First-principles data

compound & space group & measured & method & remark & result \\
\hline
orthorhombic Mn$_2$Lu & Cmcm, #63 & - & r²SCAN & - & largest atomic magnetic moment 3.58 Bohr magnetons; spontaneous magnetization 0.01 T; spin polarization ratio at the Fermi energy (absolute value) 29 %; energy gain of the FM state over the most stable alternative spin configuration -259 meV per magnetic atom \\
TaNiBe & Imma & - & r²SCAN & - & largest atomic magnetic moment 0.39 Bohr magnetons; spontaneous magnetization 0.27 T; spin polarization ratio at the Fermi energy (absolute value) 12 %; energy gain of the FM state over the most stable alternative spin configuration 12 meV per magnetic atom \\
ZnFe2TcO6 & R32 & - & r²SCAN & - & largest atomic magnetic moment 3.73 Bohr magnetons; spontaneous magnetization 0.00 T; energy gain of the FM state over the most stable alternative spin configuration -220 meV per magnetic atom \\
rhombohedral TaRuNa$_2$O$_6$ & R3, #146 & - & r²SCAN & - & largest atomic magnetic moment 1.54 Bohr magnetons; spontaneous magnetization 0.00 T; energy gain of the FM state over the most stable alternative spin configuration -10 meV per magnetic atom \\
trigonal FeC$_2$N$_2$ & P-31m, #162 & - & r²SCAN & - & largest atomic magnetic moment 3.39 Bohr magnetons; spontaneous magnetization 0.00 T; energy gain of the FM state over the most stable alternative spin configuration -4 meV per magnetic atom \\
Cd2MnI6 & Pm & - & r²SCAN+U & - & largest atomic magnetic moment 4.65 Bohr magnetons; spontaneous magnetization 0.00 T; energy gain of the FM state over the most stable alternative spin configuration -1 meV per magnetic atom \\
RbFeMo2O8 & P-3 & ordered moment = 3.9 μB (for Fe, 2 K, neutron diffraction) & r²SCAN+U & - & largest atomic magnetic moment 4.05 Bohr magnetons; spontaneous magnetization 0.00 T; energy gain of the FM state over the most stable alternative spin configuration -2 meV per magnetic atom \\
hexagonal BiMn & P6$_3$/mmc, #194 & ordered moment = 3.5 μB (single crystal, for Mn, 300 K, single-crystal neutron diffraction), saturation magnetisation = 0.77 T & PBE & - & largest atomic magnetic moment 3.59 Bohr magnetons; spontaneous magnetization 0.88 T; spin polarization ratio at the Fermi energy (absolute value) 1 %; energy gain of the FM state over the most stable alternative spin configuration 82 meV per magnetic atom \\
tetragonal BiGdSr & I4/mmm, #139 & - & r²SCAN+rVV10 & - & largest atomic magnetic moment 7.66 Bohr magnetons; spontaneous magnetization 0.93 T; spin polarization ratio at the Fermi energy (absolute value) 39 %; energy gain of the FM state over the most stable alternative spin configuration 8 meV per magnetic atom \\
tetragonal MnMgSe$_2$ & I-42d, #122 & - & r²SCAN+rVV10 & - & largest atomic magnetic moment 4.25 Bohr magnetons; spontaneous magnetization 0.00 T; energy gain of the FM state over the most stable alternative spin configuration -78 meV per magnetic atom \\
triclinic V$_3$MgO$_6$ & P1, #1 & - & r²SCAN+U & - & largest atomic magnetic moment 1.48 Bohr magnetons; spontaneous magnetization 0.58 T; energy gain of the FM state over the most stable alternative spin configuration 8.3 meV per magnetic atom \\
cubic IrFe$_2$Ta & F-43m, #216 & - & r²SCAN & - & largest atomic magnetic moment 3.26 Bohr magnetons; spontaneous magnetization 1.15 T; spin polarization ratio at the Fermi energy (absolute value) 2 %; energy gain of the FM state over the most stable alternative spin configuration 125.6 meV per magnetic atom \\
tetragonal FeMnBa$_2$O$_6$ & P4/mmm, #123 & - & r²SCAN & - & largest atomic magnetic moment 3.24 Bohr magnetons; spontaneous magnetization 0.67 T; spin polarization ratio at the Fermi energy (absolute value) 63 %; energy gain of the FM state over the most stable alternative spin configuration 15.5 meV per magnetic atom \\
cubic Ir$_2$Co$_{21}$B$_6$ & Fm-3m, #225 & - & r²SCAN & the magnetic order is undecided & largest atomic magnetic moment 2.08 Bohr magnetons; spontaneous magnetization 1.31 T; spin polarization ratio at the Fermi energy (absolute value) 48 % \\
NaEuMo2O8 & P-3m1 & - & r²SCAN & the magnetic order is undecided & largest atomic magnetic moment 5.91 Bohr magnetons; spontaneous magnetization 0.34 T; energy gain of the FM state over the most stable alternative spin configuration 0.0 meV per magnetic atom \\
hexagonal Al$_3$CuZr$_2$ & P6$_3$/mmc, #194 & - & r²SCAN & - & largest atomic magnetic moment 0.44 Bohr magnetons; spontaneous magnetization 0.16 T; spin polarization ratio at the Fermi energy (absolute value) 16 %; energy gain of the FM state over the most stable alternative spin configuration 11 meV per magnetic atom \\
monoclinic MnO$_2$H & Pc, #7 & - & r²SCAN+U & - & largest atomic magnetic moment 3.40 Bohr magnetons; spontaneous magnetization 1.39 T; energy gain of the FM state over the most stable alternative spin configuration 7.8 meV per magnetic atom \\
monoclinic FeMnSr$_2$O$_6$ & C2/m, #12 & - & r²SCAN & - & largest atomic magnetic moment 3.77 Bohr magnetons; spontaneous magnetization 0.00 T; energy gain of the FM state over the most stable alternative spin configuration -39 meV per magnetic atom \\
monoclinic Cr$_2$LiO$_4$ & P2/m, #10 & - & r²SCAN+U & - & largest atomic magnetic moment 2.22 Bohr magnetons; spontaneous magnetization 0.94 T; spin polarization ratio at the Fermi energy (absolute value) 100 %; energy gain of the FM state over the most stable alternative spin configuration 19 meV per magnetic atom \\
orthorhombic NiFeCsSb$_2$ & Pmma, #51 & - & r²SCAN & - & largest atomic magnetic moment 3.13 Bohr magnetons; spontaneous magnetization 0.00 T; spin polarization ratio at the Fermi energy (absolute value) 0.0 %; energy gain of the FM state over the most stable alternative spin configuration -215 meV per magnetic atom \\
AlMoCl6 & C2/m & - & r²SCAN+rVV10 & - & largest atomic magnetic moment 1.92 Bohr magnetons; spontaneous magnetization 0.00 T; energy gain of the FM state over the most stable alternative spin configuration -157 meV per magnetic atom \\
hexagonal MnF$_3$ & P6/m, #175 & MnF3 (monoclinic, C2/c): ordered moment = 4 μB (for Mn, neutron diffraction) & r²SCAN+U & - & largest atomic magnetic moment 3.31 Bohr magnetons; spontaneous magnetization 0.75 T; energy gain of the FM state over the most stable alternative spin configuration 13 meV per magnetic atom \\
orthorhombic EuLa$_2$O$_3$I$_3$ & Pmmn, #59 & - & r²SCAN & the magnetic order is undecided & largest atomic magnetic moment 6.08 Bohr magnetons; spontaneous magnetization 0.29 T; energy gain of the FM state over the most stable alternative spin configuration 0.0 meV per magnetic atom \\
orthorhombic UCe$_2$O$_6$ & Immm, #71 & - & r²SCAN+U & the magnetic order is undecided & largest atomic magnetic moment 0.92 Bohr magnetons; spontaneous magnetization 0.19 T; spin polarization ratio at the Fermi energy (absolute value) 100 %; energy gain of the FM state over the most stable alternative spin configuration 3 meV per magnetic atom \\
monoclinic MnO$_2$ & C2/m, #12 & MnO2 (P42/mnm): ordered moment = 2.34 μB (for Mn) & r²SCAN+U & - & largest atomic magnetic moment 2.70 Bohr magnetons; spontaneous magnetization 0.69 T; energy gain of the FM state over the most stable alternative spin configuration -15 meV per magnetic atom \\
cubic RhBaO$_3$ & Pm-3m, #221 & - & r²SCAN & - & largest atomic magnetic moment 0.77 Bohr magnetons; spontaneous magnetization 0.26 T; spin polarization ratio at the Fermi energy (absolute value) 77 %; energy gain of the FM state over the most stable alternative spin configuration 8 meV per magnetic atom \\
NiRu2Be3 & P63/mmc & - & r²SCAN & - & largest atomic magnetic moment 0.20 Bohr magnetons; spontaneous magnetization 0.08 T; spin polarization ratio at the Fermi energy (absolute value) 5 %; energy gain of the FM state over the most stable alternative spin configuration 1 meV per magnetic atom \\
K2NiMnCl6 & P4/mbm & - & r²SCAN+U+rVV10 & - & largest atomic magnetic moment 4.43 Bohr magnetons; spontaneous magnetization 0.00 T; energy gain of the FM state over the most stable alternative spin configuration -87.1 meV per magnetic atom \\
triclinic IrRbF$_7$ & P-1, #2 & - & r²SCAN & - & largest atomic magnetic moment 1.05 Bohr magnetons; spontaneous magnetization 0.25 T; spin polarization ratio at the Fermi energy (absolute value) 100 %; energy gain of the FM state over the most stable alternative spin configuration 0.0 meV per magnetic atom \\
hexagonal Cr$_2$Ti & P6/mmm, #191 & - & r²SCAN & - & largest atomic magnetic moment 3.08 Bohr magnetons; spontaneous magnetization 0.00 T; spin polarization ratio at the Fermi energy (absolute value) 0.0 %; energy gain of the FM state over the most stable alternative spin configuration -298 meV per magnetic atom \\
Cs2MoF6 & P-3m1 & - & PBE & - & largest atomic magnetic moment 1.06 Bohr magnetons; spontaneous magnetization 0.13 T; energy gain of the FM state over the most stable alternative spin configuration 1 meV per magnetic atom \\
CsFeCrF6 & Imma & - & r²SCAN+U & - & largest atomic magnetic moment 3.45 Bohr magnetons; spontaneous magnetization 0.00 T; energy gain of the FM state over the most stable alternative spin configuration -12 meV per magnetic atom \\